Computed values

formula	space group	system	measured	method	result
rhombohedral MgZnO$_2$	R3m, No. 160	(0001) biaxial strain, ε = -1.5%	MgZnO2 (alloy, P63mc): band gap = 4.5 eV (film)	r2SCAN	calculated E$_g$^dir 1.999 eV
monoclinic TaNb$_2$CN$_2$	Cm, No. 8	-	-	r2SCAN	near-Fermi-level density of states (DOS, window half-width ≈ 0.2 eV) 0.454 states/eV per atom; intraband plasma frequency ω$_p$ (isotropic average) 3.824 eV; orientation-averaged ρλ product 13.26 10⁻¹⁶ Ω m²
Rh2CdHg3	Cmmm	+3% uniaxial strain along [010]	-	r2SCAN	near-Fermi-level density of states (DOS, window half-width ≈ 0.2 eV) 0.369 states/eV per atom; strain-induced change in total energy 3.791 meV per atom; longitudinal stress in uniaxial tension (+) or compression (−) 2.281 GPa
orthorhombic W$_2$RuCu	Cmmm, No. 65	-	-	PBEsol	longitudinal wave velocity of the polycrystalline aggregate 5.357 km s⁻¹; polycrystalline shear wave velocity 2.760 km s⁻¹; Debye temperature Θ$_D$ from the average sound velocity 381.3 K
monoclinic TaTiGe$_2$Si$_2$	C2, No. 5	-	-	PBEsol	longitudinal wave velocity of the polycrystalline aggregate 6.228 km s⁻¹; polycrystalline shear wave velocity 3.776 km s⁻¹; Debye temperature Θ$_D$ from the average sound velocity 505.7 K
Ni2PtCo	P4/mmm	-	-	SOGGA	heat of formation -0.05 eV/atom
monoclinic sodium hydrogen selenide	P2$_1$/m, No. 11	-	-	PET-OMAD-S (machine-learned potential)	V/N 18.7 Å³ per atom
Ti2PdAl8	P4/mmm	-	-	r2SCAN	near-Fermi-level density of states (DOS, window half-width ≈ 0.4 eV) 0.451 states/eV per atom